As measured, RuO2 (P42/mnm) has a volume of 10.46 Å³/atom (diffraction). SevenNet-l3i5 (machine-learned potential) gives RuO2 (P42/mnm) a volume of 10.8 Å³ per atom.
PBEsol predicts that Sr3Sc2Li2O5Se2 (I4/mmm) has a volume of 16.1 Å³ per atom.
r²SCAN+SOC predicts that LaCu4Ga (Cmmm) has a volume of 16.1 Å³ per atom.
LAK gives TaMoVCrC2 (P4mm) a volume of 11.8 Å³ per atom.
r²SCAN gives K6Hg3O (C2/m) (at a pressure of 3 GPa) a volume of 29.3 Å³ per atom.
HSE06 predicts that In5Ga3Sb8 (I-4m2) has a volume of 32.5 Å³ per atom.
HSE06 predicts that ZnGaAlS2O2 (C2) ((001) plane strained biaxially by -2%) has a volume of 16.2 Å³ per atom.
r²SCAN gives Na2Zn2GeSn (P-6m2) a volume of 21.3 Å³ per atom.
PBEsol predicts that CoNiAs (P-62m) has a volume of 11.7 Å³ per atom.
r²SCAN gives CdSnSe (P3m1) a volume of 26.0 Å³ per atom.
PET-MAD-S 1.6 (machine-learned potential) predicts that Hg6S2TeSe3 (P1) has a volume of 29.4 Å³ per atom.
In the lab, unstrained BaSi2 (P6/mmm) shows a volume of 26.87 Å³/atom (diffraction). PBEsol predicts that barium disilicide (P6/mmm) ((11-20) plane strained biaxially by -1%) has a volume of 24.0 Å³ per atom.